Calculated properties

Measurements on Fe3PO7 (R3m) find an ordered moment of 4.3 μB (rhombohedral, non-centrosymmetric, powder, for Fe). B3LYP gives grattarolaite (Fe3PO7) [R3m] (remark: not the ground state) a calculated widest gap near the Fermi level of 3.077 eV, a calculated gap between filled and empty levels of 3.077 eV and a largest spin moment on one atom of 4.187 μB. LDA predicts that the (110) surface of ScNi2Zn [P4/mmm] (8.8 Å film) has a work function of 4.14 eV. LDA gives the neutral Se_Sb defect (3-fold site) in KSb2Se4 [P-1, #2] (28-atom cell, from the pure elements) (remark: doubtful: it includes the strain energy of another functional's geometry) a formation energy of 1.37 eV. HSE06+D3 gives a 2D sheet of Sn2S3Te [C2/m, #12] (1 layer) a calculated band gap of 1.33 eV. r²SCAN gives the As_Si defect (site 3 of 3) in Sc2CoPt3Si4 [P-4m2, #115] (1 in 16) a substitution energy of 0.58 eV. AM05 predicts that the Cd_Al defect in InGa2AlP4 [I-4, #82] (1 in 4) (remark: doubtful: it includes the strain energy of another functional's geometry) has a substitution energy of 1.71 eV. r²SCAN gives the Ge_Ga defect in hexagonal YGaO3 [P63cm, #185] (1 in 6) a lattice constant a of 6.075 Å, a lattice constant c of 11.65 Å, a mean distance from the doped site to its 5 nearest neighbours of 1.935 Å and a change in volume per atom of 0.939 %. GGA-PBEsol gives the neutral P_i defect in Al3PAs2 [I-4m2, #119] (30-atom cell) (remark: doubtful) a net spin moment of the cell of 0.399 μB and a largest spin moment on one atom of 0.053 μB. Measurements on undoped SrTiO3 (perovskite, I4/mcm) find a band gap of 3.22 eV (single crystal, 8 K, photoluminescence). HSE predicts that the Au_Ti defect in tetragonal SrTiO3 [I4/mcm, #140] (1 in 8) has a calculated widest gap near the Fermi level of 0.893 eV and a calculated gap between filled and empty levels of 0.000 eV. TASK predicts that the (11-20) surface of Mg2Cd3SeTe4 [R3m] (6.8 Å film) has an electron affinity of 2.79 eV. GGA-PBEsol gives Ti2W [P21/m, #11] a volume of 16.1 Å³/atom. GGA-PBEsol predicts that Ti6InGaO2 [Amm2, #38] has a volume of 13.9 Å³/atom. GGA-PBEsol gives Ta3Nb4Rh [P4/mmm, #123] a lowest optical phonon at the zone centre (negative if imaginary) of 51.33 cm⁻¹. r2SCAN+rVV10 predicts that the (001) face of Nb2O2F3 [C2/c, #15] (5.4 Å film) has a density of states within about 0.2 eV of the Fermi level of 0.345 states/eV per atom. LDA gives the Br_Cl defect in a sheet of LiO2Cl (1 in 8) (remark: doubtful) an electron affinity of 1.58 eV. HSEsol predicts that the (100) face of In2GaP2As [I-4m2, #119] (6.1 Å film) has a calculated band gap of 0.81 eV. TM gives PdPt2NiGe2 [P3m1] a density of states within about 0.4 eV of the Fermi level of 0.359 states/eV per atom. r²SCAN predicts that Ag13In2 [P-1, #2] has a calculated band gap of 0.00 eV. LDA gives the Nb_Ta defect in TaWMoCo9 [R3m, #160] (1 in 4) (remark: doubtful: it includes the strain energy of another functional's geometry) a substitution energy of 0.34 eV. r²SCAN gives Au4GeSb3 [Pm-3m, #221] a density of states within about 0.4 eV of the Fermi level of 0.426 states/eV per atom. HSE predicts that the (100) face of Sr6InAl [I4/mmm, #139] (14.3 Å film) has a calculated band gap of 0.00 eV. MACE-MPA-0 (machine-learned potential) gives the Zn_Al defect (next to 2 Al and 10 Ni) in Ni13Al3 [Amm2, #38] (1 in 6) a substitution energy of 1.01 eV. HSE03 predicts that the S_Br defect in a sheet of Sr2SeBr2 (1 in 14) (remark: doubtful: differences from other cells or methods may come from unequal k-meshes, smearings or other settings) has a largest spin moment on one atom of 0.495 μB. r²SCAN predicts that ScPd5In2 [I4/mmm, #139] has a lattice constant a of 4.184 Å and a lattice constant c of 15.14 Å.